Computed values

According to PBE+D3(BJ), PtVS2Se2 in P-3m1 ((0001) biaxial strain, ε = +0.8%) has a near-Fermi-level density of states (DOS, window half-width ≈ 0.4 eV) of 0.479 states/eV per atom, a degree of spin polarisation around E_F of 68.76 %, a largest atomic spin magnetic moment of 1.316 Bohr magnetons, an energy relative to the unstrained structure of 0.967 meV/atom and an average of the two in-plane principal stresses (tension taken as positive) of 1.057 GPa. According to rSCAN, ReMoS4 in P-6m2 (under 2 GPa pressure) has a near-Fermi-level density of states (DOS, window half-width ≈ 0.2 eV) of 0.403 states/eV per atom, a degree of spin polarisation around E_F of 44.97 % and a largest atomic spin magnetic moment of 0.675 Bohr magnetons. According to HSE06, AgSbSe2 in P3m1 (under 2 GPa pressure) has a calculated band gap E_g of 0.58 eV. In experiments on AgSbSe2 (Fm-3m) at ambient pressure, the band gap is 0.58 eV (298 K). According to HSE06, LaCsCl4 in R-3m (under 1.5 GPa pressure) has a calculated minimum direct band gap of 6.231 eV. According to PBEsol, Cu2SiO4 in I41/amd ([001] axis strained uniaxially by -0.75%) has a degree of spin polarisation around E_F of -5.52 %, a largest atomic spin magnetic moment of 0.583 Bohr magnetons and an energy relative to the unstrained structure of 0.252 meV/atom. At the PBEsol level, SnGaCu6 in Pmm2 ((001) biaxial strain, ε = -1.6%) (remark: doubtful: the k-mesh, or the interpolation on it, may be too coarse) shows a near-Fermi-level density of states (DOS, window half-width ≈ 0.2 eV) of 0.275 states/eV per atom. According to HSE06@PBE, HfO2 in P42/nmc ((001) biaxial strain, ε = -1%) has a calculated band gap E_g of 6.45 eV. Experiment gives unstrained HfO2 (phase not stated) a band gap of 5.65 eV (indirect). At the optB88-vdW level, Ni2Pd3IrFe2 in Pmmm shows a net magnetic moment μ of 1.10 μB per atom. According to PBEsol, beta-SnTe ((110) biaxial strain, ε = -1%) has an energy relative to the unstrained structure of 2.087 meV/atom and an average of the two in-plane principal stresses (tension taken as positive) of -1.000 GPa. According to r2SCAN, Zn2As2O7 in C2/m (remark: doubtful: it includes the strain energy of another functional's geometry) has a formation energy of -1.48 eV/atom. According to PET-OMat-S (machine-learned potential), Nb4Ta in Fmmm has an atomic volume of 18.3 Å³ per atom. According to PBEsol, orthorhombic tridymite (SiO2) in C2221 (+4.5% uniaxial strain along [010]) has an atomic volume of 15.8 Å³ per atom. Measurements on unstrained SiO2 (C2221) find a volume of 15.08 Å³/atom (diffraction). According to WC, ZnCoPb2S4 in P4/mmm (under 1 GPa pressure) has a net magnetic moment μ of 0.22 μB per atom. According to EAM (force field), Mo4W2TaTi in P4/mmm has an atomic volume of 16.2 Å³ per atom. At the PBE level, PbCa3 in Pm-3m ([001] axis strained uniaxially by +0.8%) (remark: doubtful) shows a near-Fermi-level density of states (DOS, window half-width ≈ 0.2 eV) of 0.304 states/eV per atom. According to PBE+U, NaSbMn2O6 in P4mm has an a-axis lattice constant of 5.336 Å and a unit-cell edge length c of 4.154 Å. At the PBE0@PBE level, GaAlO3 in R-3 shows a calculated minimum direct band gap of 6.277 eV. Measurements on GaAlO3 (alloy, R-3c) find a band gap of 6.45 eV (film, XPS energy-loss onset). At the PBEsol level, an isolated sheet of FeMnSSe (remark: doubtful) shows a near-Fermi-level density of states (DOS, window half-width ≈ 0.2 eV) of 0.521 states/eV per atom, a degree of spin polarisation around E_F of -19.00 % and a largest atomic spin magnetic moment of 2.336 Bohr magnetons. At the PET-OMat-S (machine-learned potential) level, MoTiSe2 in P-3m1 shows a minimum optical phonon frequency ω_min at the Γ point (imaginary modes negative) of 142.3 1/cm. According to revTPSS, InAlO3 in Pm-3m has a formation energy of -1.95 eV/atom. According to LDA, Al2Sc5P7 in C2/m ((010) biaxial strain, ε = +2%) has a calculated band gap E_g of 0.00 eV. At the r2SCAN level, ScTaO4 in Pnc2 (-1.6% uniaxial strain along [001]) shows an energy relative to the unstrained structure of 1.724 meV/atom and an axial stress under uniaxial loading (tensile positive) of -2.960 GPa. According to r2SCAN, TiYO3 in Pm-3m (constrained to the YAlO3 lattice) has a near-Fermi-level density of states (DOS, window half-width ≈ 0.2 eV) of 0.308 states/eV per atom and a largest atomic spin magnetic moment of 0.000 Bohr magnetons. Measurements on unstrained TiYO3 (Pnma) find an ordered moment of 0.753 μB (for Ti, 2 K, neutron powder diffraction). At the SevenNet-0+D3(BJ) (machine-learned potential) level, AlGaS3 in Cm shows an atomic volume of 18.8 Å³ per atom.